1. BaAgBi (P4/nmm): DFT (PBEsol) mean atomic volume 31.7 Å^3/atom; vs measured: BaAgBi (P63/mmc): volume 32.17 Å³/atom (293 K, diffraction)
2. Ti4InSn (P-6m2): DFT (r2SCAN) mean atomic volume 18.3 Å^3/atom
3. NaLiMgZrSe4 (P2/m): MACE-MPA-0 (machine-learned potential) mean atomic volume 22.4 Å^3/atom
4. Mn2FePtNi8 (Cm): PET-OMat-S (machine-learned potential) mean atomic volume 11.7 Å^3/atom
5. ordered BeSnP0.5As1.5 (C2): hybrid DFT (HSE06) mean atomic volume 21.4 Å^3/atom
6. InGaNAs (Pmc21): DFT (r2SCAN) mean atomic volume 18.7 Å^3/atom
7. ordered Ga0.75Al0.25As (Fmm2): GFN1-xTB (tight binding) mean atomic volume 23.4 Å^3/atom
8. Co2Pd3Pt5Cu6 (P1): DFT (PBEsol) mean atomic volume 13.0 Å^3/atom
9. CoNi2Pt2 (C2): DFT (r2SCAN) mean atomic volume 12.7 Å^3/atom
10. PtPdAuGa (P4mm): DFT (r2SCAN) mean atomic volume 15.4 Å^3/atom
11. Nb4V2Mo3 (P-3m1): r2SCAN+SOC mean atomic volume 16.1 Å^3/atom
12. MoRh4Pt4 (I4/mmm): MACE-MPA-0 (machine-learned potential) mean atomic volume 14.9 Å^3/atom
13. As4SeS3Br4 (Cm): DFT-LDA mean atomic volume 24.1 Å^3/atom
14. ordered Cd0.8Zn0.2O (R3m): DFT (PBEsol) mean atomic volume 15.2 Å^3/atom
15. TiTa (P4/nmm): DFT (r2SCAN) mean atomic volume 17.6 Å^3/atom
16. Co2CuSn4 (R-3m): MACE-MPA-0 (machine-learned potential) mean atomic volume 18.9 Å^3/atom